Computed values

Task: estimate the HSE06 result for Ga2Te3 (space group Cc, monoclinic).
Answer: theoretical band gap 1.36 eV
In the lab, Ga2Te3 (F-43m) shows a band gap of 1.3 eV.

Task: estimate the HSE06 result for ISY (space group Pmmn, orthorhombic).
Answer: theoretical band gap 3.38 eV

Task: estimate the HSE06 result for BaCuLaTe3 (space group Pnma, orthorhombic).
Answer: theoretical band gap 1.39 eV

Task: estimate the r2SCAN result for AgCu2PSe4 (space group I-42m, tetragonal).
Answer: theoretical band gap 0.53 eV

Q: What does r2SCAN give for Fe8Ge3Mn4Si (space group C2/m, monoclinic)?
A: The theoretical band gap is 0.00 eV.

Task: estimate the r2SCAN+rVV10 result for Pd2ScSn2 (space group Pmmn, orthorhombic).
Answer: theoretical band gap 0.00 eV

Task: estimate the HSE06 result for wurtzite ZnSe (space group P63mc).
Answer: theoretical band gap 2.46 eV
When ZnSe (P63mc) is measured, the band gap is 2.83 eV (wurtzite, 300 K, direct).

Q: What does HSE06 give for La2MgO6V (space group R-3, rhombohedral)?
A: The theoretical band gap is 2.79 eV.

Q: What does HSE06 give for Li4Sr3Ge2N6 (space group C2/m)?
A: The theoretical band gap is 3.39 eV.

Task: estimate the HSE06 result for ZnWN2 (space group P63mc).
Answer: theoretical band gap 0.41 eV

Q: What does r2SCAN give for B3Co10Fe (space group Fm-3m, cubic)?
A: The theoretical band gap is 0.00 eV.

Task: estimate the r2SCAN result for Ni6O7 (space group P-1).
Answer: theoretical band gap 0.17 eV

Task: estimate the GW (G₀W₀@r2SCAN) result for Cd3MgO4 (space group P-43m, cubic) (start: r²SCAN).
Answer: theoretical band gap 1.96 eV

Task: estimate the HSE06 result for AsGaMg2N4 (space group Pmn21, orthorhombic).
Answer: theoretical band gap 3.59 eV

Q: What does r2SCAN+rVV10 give for Bi6O16P2Ti (space group C2, monoclinic)?
A: The theoretical band gap is 2.93 eV.

Q: What does HSE06 give for In2O7Sn2 (space group Fd-3m, cubic)?
A: The theoretical band gap is 2.04 eV.

Q: What does HSE06 give for GaAl2P3 (space group P3m1)?
A: The theoretical band gap is 2.24 eV.

Task: estimate the DD-RSH-CAM with spin-orbit coupling result for MgCdZn2S4 (space group I-42m).
Answer: theoretical band gap 3.96 eV

Task: estimate the r2SCAN result for La3Sn4 (space group Cmcm, orthorhombic).
Answer: theoretical band gap 0.00 eV

Task: estimate the r2SCAN+rVV10 result for Bi2PbSe4 (space group R-3m, rhombohedral).
Answer: theoretical band gap 0.70 eV
In the lab, it shows a band gap of 0.32 eV.

Task: estimate the r2SCANh result for NaCa23Sn4O32 (space group Cmmm).
Answer: theoretical band gap 0.00 eV

Q: What does HSE06 give for M-YTaO4 (space group C2/c)?
A: The theoretical band gap is 5.74 eV.
As measured, it has an optical gap of 5.0 eV (single crystal, absorption edge from Tauc plots of polarized transmittance).

Q: What does HSE06 give for BiCsTe3Zn (space group Cmcm, orthorhombic)?
A: The theoretical band gap is 0.90 eV.

Q: What does HSE06 give for C3S2 (space group Cmce)?
A: The theoretical band gap is 2.43 eV.